strontium hafnium oxide [Cmcm, no. 63], on the lattice of SrPtO3 by r2SCAN+D3(BJ)-ATM => static k value 20 [expt.: unstrained SrHfO3 (orthorhombic perovskite, Pnma): static permittivity 26.2 (300 K, parallel-plate capacitance)]